According to HSE06+D3(BJ), C16H8Se3 (space group P2_12_12_1) has a theoretical smallest direct gap of 3.502 eV.
At the r²SCAN+D3(BJ) level, AuSbS2 (space group Pnma) shows a theoretical smallest direct gap of 0.948 eV.
According to PBE0, ordered Zr0.5Ti0.5O2 (space group Pmmm) has a theoretical smallest direct gap of 4.179 eV. When Zr0.5Ti0.5O2 (alloy, Pbcn) is measured, the band gap is 3.65 eV (diffuse reflectance at room temperature).
According to GW (G0W0 from r²SCAN), ZnPbHg6S8 (space group Pm) (on the lattice of ZnPbHg6Se8) has a theoretical smallest direct gap of 1.116 eV.
According to r²SCAN+rVV10, Ta4Os2NiPdSn4 (space group I-4) (+3% biaxial strain in the (001) plane) has a theoretical smallest direct gap of 0.971 eV.
According to LAK, YAlGeO5 (space group Pbam) (+1.12% shear strain between [100] and [001]) has a theoretical smallest direct gap of 5.043 eV.
According to HSE12s, palmierite-type Ba3Nb2O8 (space group R-3m) has a theoretical smallest direct gap of 6.468 eV.
At the r²SCAN level, rock-salt BaO shows a theoretical smallest direct gap of 2.370 eV. When it is measured, the smallest direct gap is 3.98 eV (NaCl type, single crystal, 2 K, direct gap at X point).
At the DD-PBE0 level, Ba2NiPtO6 (space group P3m1) shows a theoretical smallest direct gap of 2.544 eV.
At the r²SCAN+rVV10 level, ZrS2O8 (space group C2/m) shows a theoretical smallest direct gap of 3.948 eV.
According to HSE06+D3, LiH3N3C3Se3Cl (space group R3m) has a theoretical smallest direct gap of 2.396 eV.
According to HSE06, Pt5O8 (space group F-43m) (on the lattice of Ni5O8) has a theoretical smallest direct gap of 0.570 eV.
At the HSE06+D3 level, LaFCl2 (space group R3m) (+1.5% uniaxial strain along [1-100]) (remark: doubtful: two programs disagree under rev-vdW-DF2) shows a theoretical smallest direct gap of 6.191 eV.
At the GW (G0W0 from PBEsol) level, ordered Ge0.5Sn0.25Si0.25O2 (space group Pmmm) (+2% uniaxial strain along [001]) shows a theoretical smallest direct gap of 3.581 eV.
According to GGA-PBEsol, PAt3 (space group R-3) (+0.75% biaxial strain in the (0001) plane) has a theoretical smallest direct gap of 1.356 eV.
At the HSE06 level, CdB2O4 (space group I4/m) shows a theoretical smallest direct gap of 5.231 eV and a hole mass (harmonic mean over directions) of 1.571 m_e.